With r²SCAN+rVV10, we obtain for tetragonal CsKAgNbS<sub>4</sub> (#82) a mean atomic volume of 29.3 Å³/atom.

With QSGW with the vertex, we obtain for chalcopyrite BeSiAs<sub>2</sub> a vertex-corrected QSGW band gap of 2.00 eV and a minimum direct band gap from QSGW with vertex corrections of 2.03 eV.

With HSE06, we obtain for orthorhombic Rb<sub>2</sub>SiO<sub>3</sub> (rubidium metasilicate) (#64) a mean atomic volume of 18.9 Å³/atom. As measured, Rb2SiO3 (P21/c) has a volume of 19.01 Å³/atom (diffraction).

With r²SCAN+rVV10, we obtain for rhombohedral Pd<sub>3</sub>Se<sub>2</sub> (#155) an elongation ratio of the Wulff shape of 1, a flatness of the Wulff construction of 1.13, a dominant facet family's share of the equilibrium crystal shape (ECS) area of 33 %, an area-weighted mean surface energy from the Wulff construction of 0.87 J/m2, a ΔE<sub>f</sub> (5 nm particle) of -0.172 eV atom⁻¹ and a sphericity of the Wulff shape of 0.95.

With r²SCAN, we obtain for orthorhombic Ba<sub>4</sub>Mn<sub>2</sub>O<sub>7</sub> (#64) a mean atomic volume of 16.2 Å³/atom.

Calculations on orthorhombic Zr<sub>3</sub>CoSi<sub>3</sub> (#63) with r²SCAN yield a net spin moment of 0.00 Bohr magnetons per atom.

Calculations on hexagonal Co<sub>3</sub>NiIr<sub>2</sub> (#189) with r²SCAN yield a mean atomic volume of 12.1 Å³/atom.

Calculations on RhPdIn2 (Fm-3m) with r²SCAN+rVV10 yield a net spin moment of 0.00 Bohr magnetons per atom.

Calculations on 3R-MoSe2 (R3m) with r²SCAN+rVV10 yield a net spin moment of 0.00 Bohr magnetons per atom.

Calculations on a (201) slab of monoclinic Ga<sub>2</sub>Nb<sub>3</sub>O<sub>8</sub> (#8) with r²SCAN (remark: may be polar) yield a specific surface energy of 0.79 J/m2.

With r²SCAN, we obtain for H<sub>i</sub> in rhombohedral MgAl<sub>2</sub>GeO<sub>6</sub> (#146) a binding energy of a single interstitial H atom of -2.86 eV, a partial atomic volume of a single added H atom of 9.8 Å³ and a net spin moment change of the simulation cell after inserting one hydrogen atom of 1 Bohr magnetons.

Calculations on LiYO2 (R-3m) with r²SCAN yield a mean atomic volume of 12.2 Å³/atom. Measurements on LiYO2 (P21/c) find a volume of 12.87 Å³/atom (diffraction).

With r²SCAN+U, we obtain for neutral Vac<sub>Ni</sub> in orthorhombic Ni<sub>15</sub>MnO<sub>16</sub> (#71) (Ni-rich) a formation enthalpy of 1.46 eV.

With r²SCAN, we obtain for L10 PtZn a ρ<sub>calc</sub> of 15.29 g/cm3, an energy relative to competing phases of -79 meV/atom, a crystal binding energy relative to isolated atoms of 4.21 eV atom⁻¹ and an electronic DOS g(E<sub>F</sub>) of 0.21 per eV per atom.

With the study of doping limits (r²SCAN+rVV10, against HSE06's band edges), we obtain for Hg3CdTe4 (P-43m) an n-type pinning energy below the CBM of -0.52 eV, a lowest Fermi level attainable by p-type doping, referenced to the VBM of -0.30 eV and a doping limit (lesser of n-type and p-type) of -0.52 eV.

Calculations on orthorhombic BaYGaTaN<sub>3</sub> (#63) with r²SCAN yield a K<sub>0</sub> of 95 GPa.

Calculations on trigonal KCdZn<sub>2</sub>(BO<sub>3</sub>)<sub>2</sub>F (#163) with r²SCAN yield a formation enthalpy of -2.20 eV atom⁻¹.

Calculations on half-Heusler MnNiSb with r²SCAN yield a ρ<sub>calc</sub> of 7.63 g/cm3, an energy relative to competing phases of -119 meV/atom, a crystal binding energy relative to isolated atoms of 3.84 eV atom⁻¹ and an electronic DOS g(E<sub>F</sub>) of 0.29 per eV per atom. As measured, it has a density of 7530 kg/m³ (C1_b half-Heusler).

With r²SCAN+rVV10, we obtain for cubic RbBi<sub>2</sub> (#227) a rigidity modulus of 11 GPa and an E of 31 GPa.

Calculations on Ba2Mg5Ag5 (Pmmm) with r²SCAN yield a formation enthalpy of -0.19 eV atom⁻¹.

With r²SCAN+rVV10, we obtain for orthorhombic VCrP (#62) a formation enthalpy of -0.66 eV atom⁻¹.

With PBEsol, we obtain for a (331) slab of cubic HfRe (#227) a specific surface energy of 2.45 J/m2.

Calculations on hexagonal Ti<sub>2</sub>TaAu<sub>2</sub>N<sub>2</sub> (#194) with r²SCAN yield a rigidity modulus of 73 GPa and an E of 195 GPa.

Calculations on a (010) slab of orthorhombic Ba<sub>2</sub>Lu<sub>2</sub>Se<sub>5</sub> (#36) with r²SCAN yield an IP of 5.33 eV.

Calculations on the (110) surface of PtGa (P213) with r²SCAN yield a work function of 4.79 eV.

Calculations on Li4Cu2SbP (Pmn21) with DD-r²SCANH with spin-orbit coupling yield a computed electronic band gap of 1.14 eV.

Calculations on hexagonal ReB2 (P63/mmc) with r²SCAN yield a K<sub>0</sub> of 354 GPa. When it is measured, the bulk modulus is 360 GPa (hexagonal ReB2, synchrotron powder XRD in diamond anvil cell).

With r²SCAN, we obtain for tetragonal Mg<sub>3</sub>MoO<sub>4</sub>(SO<sub>4</sub>)<sub>2</sub> (#141) a ρ<sub>calc</sub> of 3.57 g/cm3, an energy relative to competing phases of 110 meV/atom and a crystal binding energy relative to isolated atoms of 4.96 eV atom⁻¹.

Calculations on triclinic LaSc(BO<sub>3</sub>)<sub>2</sub> (#2) with r²SCAN yield a rigidity modulus of 55 GPa and an E of 146 GPa.

With r²SCAN+rVV10, we obtain for hexagonal Li<sub>3</sub>Sr<sub>4</sub>CuAs<sub>4</sub> (#194) an E<sub>b</sub> (hydrogenic donor) of 11.4 meV, an effective Bohr radius of a hydrogenic donor of 32.6 Å and an effective static dielectric constant seen by a point charge of 18.5.

With r²SCAN, we obtain for the (104) surface of LaNi3Ge3 (P4/nmm) (no spin) a specific surface energy of 1.01 J/m2.

With r²SCAN, we obtain for monoclinic Tc<sub>2</sub>Pt<sub>7</sub> (#12) a net spin moment of 0.00 Bohr magnetons per atom.